Compound; Space group; System; experimental value; Method; Result
diplatinum silicide (Pt2Si); #194; -; -; r2SCAN+rVV10; density of states within about 0.2 eV of the Fermi energy 0.374 states/eV per atom
Nb3Mo3AgAl; #25; -1.2% uniaxial strain along [010]; -; DFT-PBEsol; "density of states within about 0.2 eV of the Fermi energy 1.057 states/eV per atom; elastic strain energy 2.425 meV atom⁻¹; uniaxial normal stress (compression negative) -3.787 GPa"
Pt3NiGeSi3; #6; at 16 GPa; -; WC; density of states within about 0.2 eV of the Fermi energy 0.243 states/eV per atom
FeB-type YPt; #62; +2.4% uniaxial strain along [001], other dimensions held; -; DFT-PBE; density of states within about 0.2 eV of the Fermi energy 0.624 states/eV per atom
β-iron monoboride; #62; -0.8% biaxial strain in the (001) plane; unstrained FeB (Pnma): ordered moment = 1.1 μB (for Fe, 4 K, magnetisation); DFT (LDA); "density of states within about 0.2 eV of the Fermi energy 0.816 states/eV per atom; degree of spin polarisation around EF -76.49 %; largest local spin magnetic moment μ_spin 1.112 μB"
CoNi3B2; #42; +1.5% biaxial strain in the (001) plane; -; DFT-PBEsol; "density of states within about 0.2 eV of the Fermi energy 0.712 states/eV per atom; degree of spin polarisation around EF -15.77 %; largest local spin magnetic moment μ_spin 0.771 μB"
NbMo3C2N2; #6; -2.4% biaxial strain in the (010) plane; -; DFT (r2SCAN); "density of states within about 0.2 eV of the Fermi energy 0.294 states/eV per atom; elastic strain energy 30.81 meV atom⁻¹; mean in-plane normal stress in the tension-positive convention -19.24 GPa"
ordered Sn0.375Si0.125Ge0.5; #156; +0.5% biaxial strain in the (0001) plane; -; PBE+D3+SOC; density of states within about 0.2 eV of the Fermi energy 0.081 states/eV per atom
ordered V3Ge0.5Si0.5; #200; -1.2% uniaxial strain along [001]; -; DFT-PBE; "density of states within about 0.2 eV of the Fermi energy 1.413 states/eV per atom; elastic strain energy 0.898 meV atom⁻¹; uniaxial normal stress (compression negative) -2.347 GPa"
GaSb; I-4m2; -; -; DFT (r2SCAN); "density of states within about 0.2 eV of the Fermi energy 0.354 states/eV per atom; avg. Fermi velocity vF 12.92 10⁵ m/s"
ordered W0.25Mo0.75N; #164; -1% biaxial strain in the (0001) plane; -; TPSS; density of states within about 0.2 eV of the Fermi energy 0.361 states/eV per atom
Hf2ZrTiSi4; #6; -; -; WC; density of states within about 0.2 eV of the Fermi energy 0.265 states/eV per atom